* AuBr (gold(I) bromide) [P4_2/ncm], two-dimensional crystal, 3 ML: PBE+D3(BJ) electron affinity 3.7 eV
* beta-cristobalite SiO2 [I-42d], (110) surface, 8.8 Å film: PBE+D3(BJ) electron affinity 4.5 eV; vs expt.: SiO2 (phase not stated): electron affinity 0.9 eV
* ordered Hf0.75Zr0.25S1.25Se0.75 [Pm], two-dimensional crystal, 2 ML: HSE06@PBE electron affinity 4.8 eV
* TiWO5 [Pmn21], (100) surface, 9.5 Å film: vdW-DF-C09 electron affinity 5.3 eV
* ordered Si0.75Ge0.25 [Cc], (0 1 0) face, slab thickness 6.7 Å, H-passivated: PBEsol electron affinity 3.7 eV
* GeO2, (001) film, about 7 Å thick, with Ti for the outermost Ge: PBEsol electron affinity 3.9 eV
* MoTe2, As substituting for Te in a sheet, 12.5% As: r2SCAN (remark: doubtful) electron affinity 4.9 eV
* Bi2O2Te (bismuth oxytelluride) [I4/mmm], (1 0 1) face, film thickness 3.8 Å: PBE+D4 electron affinity 3.6 eV
* Hg2MgTe3 [I-4m2], (1 0 0) face, film thickness 4.6 Å: PBE electron affinity 3.8 eV
* ordered Mg0.5Zn0.5O [P3m1], (11-20) face, film thickness 4.9 Å: PBEsol electron affinity 3.5 eV
* CdPb3S4 [R-3m], (11-20) face, film thickness 10.2 Å: PBEsol electron affinity 4.1 eV
* WS2 (tungsten disulfide) [P6_3/mmc], two-dimensional crystal, 3 ML: PBE+D3(BJ) electron affinity 4.0 eV; vs expt.: WS2 (R3m): electron affinity 3.62 eV (film, 1 layer, inverse photoemission with UPS)
* ZrPtS2Se2 [Pm], sheet, 2 layers: r2SCAN+rVV10 (remark: doubtful) electron affinity 5.5 eV
* MgCdI4, sheet: r2SCAN electron affinity 3.7 eV
* h-MgO [P63/mmc], (11-20) surface, 10.5 Å film: PBE electron affinity 2.2 eV; vs expt.: MgO (Fm-3m): electron affinity 1 eV
* BiIn2SbTe6, two-dimensional crystal: r2SCAN (remark: doubtful) electron affinity 5.1 eV